[PBEsol+D3(BJ)] CdHgSe2 (P-4m2): calculated energy gap = 0.00 eV
[HSE] ZB indium monophosphide, (110) biaxial strain, ε = +1.2%: calculated energy gap = 0.90 eV [experimental value: unstrained InP (zinc blende, F-43m): band gap 1.34 eV (300 K)]
[HSE06@PBE] GeSi2N4 (P2_1/m), (001) biaxial strain, ε = +0.8%: calculated energy gap = 4.89 eV
[GGA-PBE] ZrSi5N8 (I-4), +0.8% uniaxial strain along [100]: calculated energy gap = 3.04 eV
[HSE] Sc2InGaO6 (Cm), +1.5% uniaxial strain along [010]: calculated energy gap = 4.47 eV
[GGA-PBE] Ta2W3MoN6 (P3m1), (11-20) biaxial strain, ε = +3%: calculated energy gap = 0.00 eV
[HSE] Sr3ZrTiRuO9 (P3m1), -0.8% uniaxial strain along [0001] (remark: doubtful: the run may have ended in a false, metastable or unconverged electronic or spin state): calculated energy gap = 0.00 eV
[HSE06@PBE] magnesium germanium nitride (MgGeN2) (P3m1), at p = 6 GPa: calculated energy gap = 1.71 eV [experimental value: MgGeN2 (Pna21): band gap 4.28 eV (film, optical transmittance)]
[PBE+U] Sr2SnTiO6 (P4/mmm): calculated energy gap = 2.16 eV
[LDA] In2GaP3 (P3m1): calculated energy gap = 0.40 eV
[HSE] rhombohedral barium titanium oxide (R3m), (0001) biaxial strain, ε = -2%: calculated energy gap = 3.85 eV [experimental value: unstrained BaTiO3 (P4mm): band gap 3.15 eV]
[r2SCAN+D3(BJ)] InGa2SbBi2 (P3m1), -0.75% biaxial strain in the (0001) plane: calculated energy gap = 0.00 eV
[PBE0@PBE] Na2GeS3 (Cmc2_1): calculated energy gap = 4.28 eV
[vdW-DF] γ-Si3N4 (Fd-3m): calculated energy gap = 3.41 eV [experimental value: band gap 4.8 eV (c (cubic))]
[HSE] HgZnSe2 (P3m1): calculated energy gap = 0.68 eV
[HSE06@PBE] InAlSb2 (F-43m): calculated energy gap = 1.16 eV